Calculated properties

1. trigonal MgBe5S2Te4 (P3m1, trigonal), +3% [0001] uniaxial strain: PBEsol+D3(BJ) V/N 20.6 Å3/atom
2. orthorhombic SiO2 (Ama2, orthorhombic): DFT (LDA) theoretical minimum direct energy gap 5.601 eV [experiment: SiO2 (P42/mnm): optical gap = 8.75 eV (single crystal, 290 K, optical absorption threshold)]
3. GaAlPSb (I212121): DFT-PBEsol K_0 66 GPa
4. orthorhombic CdVO3 (Cmcm, orthorhombic): DFT-PBEsol arithmetic mean of the Voigt and Reuss shear moduli 21.69 GPa, isotropic Young's modulus in the Voigt–Reuss–Hill (VRH) scheme 60.85 GPa, largest atomic spin magnetic moment 0.737 μB, Poisson's ratio (Voigt–Reuss–Hill average) 0.403, longitudinal sound velocity v_l (polycrystalline) 5.512 km s⁻¹, isotropic aggregate V_S 2.223 km s⁻¹
5. Ca2VO3 (Immm), +1.6% uniaxial strain along [010]: r2SCAN+D3(BJ) total magnetic moment per atom 0.00 Bohr magnetons per atom
6. orthorhombic MoTaW4 (Cmmm, orthorhombic): EAM (force field) lowest zone-center optical phonon frequency (negative if imaginary) 127.9 cm^-1
7. monoclinic ordered Ge0.75Sn0.25C (Pm, monoclinic): DFT-PBEsol enthalpy of formation 0.84 eV atom⁻¹
8. tetragonal Co3Zn (P4/mmm, tetragonal): MACE-MPA-0 (machine-learned potential) elastic stiffness c44 122.5 GPa, Poisson's ratio (Voigt–Reuss–Hill average) 0.288, longitudinal sound velocity v_l (polycrystalline) 5.722 km s⁻¹, isotropic aggregate V_S 3.124 km s⁻¹, Debye temperature from elastic wave velocities 457.4 K